{"compound": "Ti2CoAuGe2", "space_group": "Pmn21", "system": "Ag substituting for Au, 1 in 4", "method": "DFT (PBEsol)", "lattice constant a [Å]": 3.785, "lattice constant b [Å]": 6.301, "lattice constant c [Å]": 7.413, "mean distance from the doped site to its 12 nearest neighbours [Å]": 2.771, "change in volume per atom [%]": -0.112}
{"compound": "trigonal K₂GeF₆", "method": "DFT (PBEsol)", "lattice constant a [Å]": 5.629, "lattice constant c [Å]": 4.645, "density [g/cm³]": 3.450, "mean distance to the nearest neighbour [Å]": 2.046, "mean distance from K to its 12 nearest neighbours [Å]": 2.872, "experimental value": "a = 5.62, c = 4.65 Å (Debye-Scherrer X-ray powder diffraction), density 3.32 g/cm³"}
{"compound": "cubic SrTiO3", "space_group": "Pm-3m", "system": "N substituting for O, 8.33% N", "method": "DFT (PBEsol)", "lattice constant a [Å]": 3.901, "mean distance from the doped site to its 2 nearest neighbours [Å]": 1.952, "change in volume per atom [%]": 1.071}
{"compound": "rutile GeO2", "space_group": "P42/mnm", "method": "DFT-LDA", "lattice constant a [Å]": 4.382, "lattice constant c [Å]": 2.868, "experimental value": "a = 4.39, c = 2.86 Å (rutile)"}
{"compound": "L1₀-ordered AuAg", "method": "DFT (PBE)", "lattice constant a [Å]": 2.909, "lattice constant c [Å]": 4.209, "density [g/cm³]": 14.21, "mean distance to the nearest neighbour [Å]": 2.909, "shortest distance between two atoms [Å]": 2.909}
{"compound": "PtCu", "space_group": "P-6m2", "method": "DFT (PBE)", "lattice constant a [Å]": 2.731, "lattice constant c [Å]": 4.336, "density [g/cm³]": 15.33, "mean distance to the nearest neighbour [Å]": 2.681, "shortest distance between two atoms [Å]": 2.681, "experimental value": "PtCu (rhombohedral mineral, R-3m): density 15.63 g/cm³ (calculated from X-ray cell)"}
{"compound": "ordered Zr₀.₂₅Ti₀.₇₅N", "space_group": "No. 12", "method": "DFT (PBE)", "lattice constant a [Å]": 10.17, "lattice constant b [Å]": 3.071, "lattice constant c [Å]": 5.340, "density [g/cm³]": 5.881, "mean distance to the nearest neighbour [Å]": 2.116, "β of the conventional cell [°]": 99.96}
{"compound": "NaLiNb₂O₆", "space_group": "No. 146", "system": "Ti_{Nb} center (site 2 of 2), 1/8 substitution", "method": "DFT (PBE)", "lattice constant a [Å]": 5.394, "lattice constant c [Å]": 13.96, "mean distance from the doped site to its 3 nearest neighbours [Å]": 1.865, "change in volume per atom [%]": -0.268}
{"compound": "orthorhombic CdP₂", "method": "r2SCAN meta-GGA", "lattice constant a [Å]": 9.940, "lattice constant b [Å]": 5.432, "lattice constant c [Å]": 5.196, "experimental value": "a = 9.9, b = 5.408, c = 5.171 Å (diffraction, on the paper's own axes)"}
{"compound": "PtTe₂", "system": "isolated sheet", "method": "DFT (PBE)", "lattice constant a [Å]": 4.020, "mean distance to the nearest neighbour [Å]": 2.705, "height between the outermost atoms [Å]": 2.780, "mean distance from Te to its 3 nearest neighbours [Å]": 2.705}
{"compound": "HfZrGe₂O₈", "space_group": "No. 82", "system": "Sb_{Ge} center (site 2 of 2), 1/4 substitution", "method": "DFT (PBE)", "lattice constant a [Å]": 4.998, "lattice constant c [Å]": 10.67, "mean distance from the doped site to its 4 nearest neighbours [Å]": 2.027, "change in volume per atom [%]": 3.954}
{"compound": "NiFe", "space_group": "No. 123", "method": "DFT (PBE)", "lattice constant a [Å]": 2.475, "lattice constant c [Å]": 11.16, "density [g/cm³]": 8.350, "mean distance to the nearest neighbour [Å]": 2.475, "shortest distance between two atoms [Å]": 2.475, "experimental value": "NiFe (tetrataenite, P4/mmm): density 8.275 g/cm³ (calculated from cell)"}
{"compound": "Nb₂TeSSe₂", "system": "isolated sheet", "method": "DFT-LDA", "lattice constant a [Å]": 3.395, "mean distance to the nearest neighbour [Å]": 2.529, "height between the outermost atoms [Å]": 3.614, "mean distance from S to its 3 nearest neighbours [Å]": 2.422, "mean distance from Te to its 3 nearest neighbours [Å]": 2.776}
{"compound": "SbVSe₄", "space_group": "No. 187", "system": "Ti_{V} center, (0001) biaxial strain ε_∥ = +2% (ordered-cell indexing), 1 of 4 sublattice sites", "method": "rev-vdW-DF2", "lattice constant a [Å]": 3.538, "lattice constant c [Å]": 12.91, "mean distance from the doped site to its 6 nearest neighbours [Å]": 2.598, "change in volume per atom [%]": -0.475}
{"compound": "AgAu₂", "space_group": "No. 71", "method": "DFT (PBEsol)", "lattice constant a [Å]": 2.854, "lattice constant b [Å]": 4.097, "lattice constant c [Å]": 8.643, "density [g/cm³]": 16.49, "mean distance to the nearest neighbour [Å]": 2.854, "shortest distance between two atoms [Å]": 2.854}
{"compound": "InGaZnO₄", "space_group": "No. 160", "system": "F_{O} center (next to 1 Ga and 3 Zn), 25% F doping", "method": "DFT (PBE)", "lattice constant a [Å]": 3.349, "mean distance from the doped site to its 4 nearest neighbours [Å]": 2.383}